DFT results

formula & symmetry & case & expt. & theory & remark & result \\
\hline
Ta₂Au₆Al intermetallic & No. 12 & - & - & r2SCAN & - & enthalpy of formation -0.2 eV atom⁻¹ \\
Ba₆Ge₅N₂ & No. 59 & - & - & r2SCAN & - & magnetic moment per atom 0.0 μB per atom \\
monoclinic Sm₂O₃ & - & - & Sm2O3 (B-form, C2/m): optical gap = 5.04 eV (film, 298 K, UV absorption edge) & r2SCAN & 4f levels left out & calculated energy band gap 4.3 eV \\
Sc₂Ti₃B₂C₄ & No. 194 & (101̄2) surface & - & r2SCAN & - & surface energy γ 2.8 J m⁻² \\
lithium zirconium nitride (LiZr₂N₃) & No. 151 & - & - & DD-r2SCANH with spin-orbit coupling & - & DD-r2SCANH minimum direct gap minus fundamental gap 0.27 eV \\
HfTiN & Cmmm & - & - & r2SCAN & - & magnetic moment per atom 0.0 μB per atom \\
KSi₃P₃ & No. 55 & - & - & r2SCAN+rVV10 & - & magnetic moment per atom 0.0 μB per atom \\
Ti₂TaGe₂C₂ & No. 164 & - & - & r2SCAN & - & enthalpy of formation -0.7 eV atom⁻¹ \\
CuCdBeAlTe₄ & No. 82 & - & - & r2SCAN+rVV10 & - & bulk modulus B0 54 GPa \\
magnesium platinum hafnium nitride (Mg₁₅PtHf₁₆N₃₂) & No. 115 & - & - & r2SCANh & - & calculated energy band gap 0.6 eV \\
Y4AlSe3 & Pm-3m & - & - & r2SCAN & - & shear modulus 45 GPa; Young's modulus 112 GPa \\
molybdenum sulfide (Mo₃S₈) & No. 156 & - & - & DD-r2SCANH with spin-orbit coupling & - & DD-r2SCANH minimum direct gap minus fundamental gap 0.00 eV \\
SmPdSn intermetallic & No. 189 & - & SmPdSn (Pnma): volume = 22.48 Å³/atom (diffraction) & r2SCAN & - & atomic volume 22 Å³ per atom \\
cesium neodymium oxide (Cs₃NdO₃) & No. 12 & N on the O site & - & r2SCAN+rVV10, against HSE06's band edges & 4f levels left out & deepest defect energy level (above the VBM or below the CBM, whichever is closer) 1.20 eV; defect donor level below the conduction band edge 3.16 eV; dopant acceptor ionisation energy from the valence-band edge 2.12 eV \\
TiNiZn₂ intermetallic & No. 216 & (110) surface, without spin polarization & - & r2SCAN & - & work function Φ 4.4 eV \\
cobalt nickel gallium germanide (Co₃Ni₂Ga₄Ge₂) & No. 71 & (011) surface, slab: large & - & RPBE & - & COOH adsorption energy using the revised PBE functional of Hammer, Hansen and Nørskov -0.36 eV; HCOO adsorption energy using the revised PBE functional of Hammer, Hansen and Nørskov -0.72 eV; COOH adsorption energy minus HCOO adsorption energy using the RPBE functional 0.36 eV \\
2H-NbSe2 & P63/mmc & - & volume = 21.44 Å³/atom (diffraction) & r2SCAN+rVV10 & - & atomic volume 22 Å³ per atom \\
fcc Ag & - & - & volume = 17.06 Å³/atom (diffraction) & r2SCAN & - & atomic volume 17 Å³ per atom \\
ZnSbO₃F & No. 8 & - & - & HSE06 & - & calculated energy band gap 3.0 eV \\
hafnium titanium nitride (HfTi₂N₃) & No. 62 & (010) surface & - & r2SCAN & - & work function Φ 2.5 eV \\
K2TaWO6 & Fm-3m & (100) surface & - & r2SCAN & - & surface energy γ 1.1 J m⁻² \\
Na₂Si₄O₉ & No. 37 & - & - & r2SCAN+rVV10 & - & atomic volume 14 Å³ per atom \\
Pb₂Sc₄GeO₁₂ & No. 2 & without spin polarization & - & r2SCAN & - & atomic volume 12 Å³ per atom \\
CeOs2 & Fd-3m & - & - & r2SCAN & - & atomic volume 18 Å³ per atom \\
lead titanium oxide (PbTiO₄) & No. 29 & - & - & HSE06 & - & calculated energy band gap 2.5 eV \\
Ca2YbCd2As2Se2 & R-3m & - & - & r2SCAN & - & optical dielectric constant calculated with r2SCAN 12.47 \\
Cr2ZrTe4 & P-3m1 & - & - & r2SCAN+rVV10 & - & elongation of the equilibrium crystal shape 1; flatness of the equilibrium crystal shape 3.39; proportion of the equilibrium particle surface occupied by the dominant facet type 61 %; average surface energy of the equilibrium crystal shape 0.38 J m⁻²; E_form (5 nm NP) -0.498 eV atom⁻¹; equilibrium morphology sphericity 0.72 \\
Mg4Sc5In3S16 & P1 & - & - & HSE06 & - & calculated minimum vertical gap between the valence and conduction bands 1.86 eV; calculated Eg (with SOC) 1.83 eV \\
Mo₃NH₃ & No. 164 & - & - & r2SCAN & - & ρ 8.19 g/cm³; formation energy ΔEcp relative to the most competing phases 163 meV per atom; E_coh 4.14 eV atom⁻¹; DOS at EF 0.44 per eV per atom \\
Cd₉Te₇Se₂ & No. 115 & - & - & r2SCAN+rVV10 & - & enthalpy of formation -0.5 eV atom⁻¹ \\
LaMgBePN₄ & No. 1 & site: La2 & - & an estimate of Ce³⁺'s light (PBEsol ΔSCF and a learned potential's force constants) & - & predicted Stokes shift ΔS of the Ce³⁺ activator 0.31 eV; estimated bandwidth of each component of the Ce³⁺ emission doublet at 300 K 241 meV \\
PaBO4 & I41/a & - & - & r2SCAN & - & atomic volume 10 Å³ per atom \\